orthorhombic RuFeO$_3$ (Amm2) / mBEEF (remark: not the ground state) / magnetization M 1.20 Bohr magnetons per atom
inverse Heusler Fe$_2$CoSi, -0.75% biaxial strain parallel to (001) / DFT-PBEsol / magnetization M 1.22 Bohr magnetons per atom [experiment: unstrained Fe2CoSi (F-43m): saturation moment per atom 1.22 μB (polycrystal, 5 K, SQUID magnetometry at 5 T)]
LiRhF6 (R-3) / PBEsol+SOC / magnetization M 0.25 Bohr magnetons per atom
MnGeN2 (P63/mmc) / PBEsol+SOC / magnetization M 0.58 Bohr magnetons per atom